Crystal & Symmetry & System & observed & Functional & Remark & Result \\
\hline
BiNbO4 & Cmc21 & -2% uniaxial strain along [010] & unstrained BiNbO4 (P-1): volume 13.55 Å³/atom (diffraction) & PBEsol & - & atomic volume 13.5 A^3/atom \\
LaRuC2 & Cmcm & - & - & r²SCAN & - & a-axis lattice constant 4.366 Å; cell parameter along the b axis 9.842 Å; lattice parameter c 5.337 Å; mass density 7.646 g/cm³; mean distance to the closest neighbouring atom 1.884 Å; minimum distance from Ru to any other atom 2.153 Å \\
C2H12Tl2N2 & P21/c & - & - & r2SCAN+D4+SOC & doubtful & effective mass of electrons 1.03 m₀ \\
ordered GeSe0.5Te0.5 & Pmn21 & - & - & GLLB-SC & - & effective mass of electrons 0.32 m₀ \\
TiZr2S5Se & Cm & - & - & r2SCAN+D3(BJ) & - & shortest S–X distance (X in the first shell) 2.423 Å; d_max from S to its first coordination shell 2.573 Å \\
FeCo2Pd5 & Cmmm & - & - & r²SCAN & - & magnetic moment 1.12 Bohr magnetons per atom \\
VW3Se5Te3 & P3m1 & - & - & r2SCAN+rVV10 & - & D(E) averaged from about 0.4 eV below to about 0.4 eV above E_F 0.434 states/eV per atom; spin polarization near the Fermi level 24.91 %; maximum site-projected spin moment 1.450 μB \\
As2SSe2 & R-3m & +2.4% uniaxial strain along [11-20], other dimensions held & - & rev-vdW-DF2 & - & E_strained − E_unstrained 4.447 meV atom⁻¹; σ_uniaxial (tensile > 0) 2.690 GPa \\
Na3InCl6 & R3 & at 3 GPa & - & LDA & - & atomic volume 21.5 A^3/atom \\
Ta2Re2Se5Te3 & P3m1 & - & - & GAM & - & D(E) averaged from about 0.4 eV below to about 0.4 eV above E_F 0.710 states/eV per atom; spin polarization near the Fermi level 12.52 %; maximum site-projected spin moment 0.572 μB \\
high quartz (silica) & - & +2.4% uniaxial strain along [0001], other dimensions held & unstrained SiO2 (P42/mnm): optical gap 8.75 eV (single crystal, 290 K, optical absorption threshold) & evGW@r2SCAN & - & theoretical minimum direct band gap 9.820 eV \\
Ti3Pd2PtIn3 & P-62m & +1.2% uniaxial strain along [0001] & - & PBEsol & - & atomic volume 17.2 A^3/atom \\